Computed values

formula & space group & system & expt. & method & remark & result \\
\hline
monoclinic ordered Ge0.5Si2.5N4 & No. 6 & biaxial ε_∥ = +2.4%, (010) plane & - & GFN1-xTB (tight binding) & - & hole effective mass (harmonic mean over directions) 1.965 m0; energy relative to the unstrained structure 15.48 meV atom⁻¹; ⟨σ_∥⟩ (tension positive) 8.679 GPa \\
cubic AgLi2Sn & No. 225 & - & - & PET-MAD-S 1.6 (machine-learned potential) & without LO-TO splitting & highest optical phonon frequency at Γ 344 1/cm \\
W3Mo2 & C2/m & - & - & PET-MAD-S 1.6 (machine-learned potential) & - & mean atomic volume 15.9 Å³ per atom \\
Cu3Au-type Ni3Pt & - & - & - & WC & - & electronic density of states near the Fermi level (within about 0.2 eV) 1.611 states/eV per atom; average electron speed at the Fermi level 2.571 10⁵ m/s; spin polarization near the Fermi level -62.36 %; maximum local spin moment 0.722 μB \\
trigonal CoNi5O6 & No. 164 & biaxial ε_∥ = -1.2%, (0001) plane & - & rigid-ion Morse (force field) & - & energy relative to the unstrained structure 3.254 meV atom⁻¹; ⟨σ_∥⟩ (tension positive) -4.789 GPa \\
rhombohedral BrMgNZn & No. 160 & at 1 gigapascals & - & RPBE+D3 & doubtful & hole effective mass (harmonic mean over directions) 0.641 m0 \\
NbTe2 & Pa-3 & on the lattice of ReTe2 & - & DFT (r2SCAN) & - & electronic density of states near the Fermi level (within about 0.4 eV) 1.028 states/eV per atom \\
MnP-type tungsten phosphide & - & under uniaxial strain of +1% in the [100] direction & - & LDA (VWN) & - & electronic density of states near the Fermi level (within about 0.2 eV) 0.438 states/eV per atom \\
AlBAs2 & P-4m2 & - & - & GW (G₀W₀@PBE) & - & calculated E_g (direct) 1.379 eV \\
ThZr2O6 & P-31m & - & - & DFT-PBEsol & doubtful & m_e* 2.09 m0 \\
InGaAsSb & P3m1 & +1.5% shear strain between [0001] and [1-100] & - & CHGNet 0.3.0 (machine-learned potential) & - & lowest zone-center optical phonon frequency (negative if imaginary) 26.76 1/cm \\
Hg6SSe5 & P3m1 & - & - & DFT-PBEsol & doubtful & stiffness matrix element C44 11.83 GPa; Hill-averaged Poisson ratio 0.384; polycrystalline P-wave velocity 2.956 km s⁻¹; aggregate shear-wave velocity V_S 1.284 km s⁻¹; Debye temperature from elastic constants 141.7 K \\
Nb3W3C2N4 & Cm & +0.75% biaxial strain in the (001) plane & - & r2SCAN+rVV10 & - & electronic density of states near the Fermi level (within about 0.4 eV) 0.152 states/eV per atom \\
trigonal ISbSn2 & No. 156 & - & - & PET-OMat-S (machine-learned potential) & - & ΔE_f -0.17 eV/atom \\
orthorhombic Ir2Mn5Zn & No. 38 & in the unit cell of MgMn5Ir2 & - & DFT-PBE & doubtful & magnetic moment 0.90 μB per atom \\
TaSi2 & P6/mmm & - & TaSi2 (P6422): volume 14.47 Å³/atom (diffraction) & DFT-PBEsol & - & mean atomic volume 14.4 Å³ per atom \\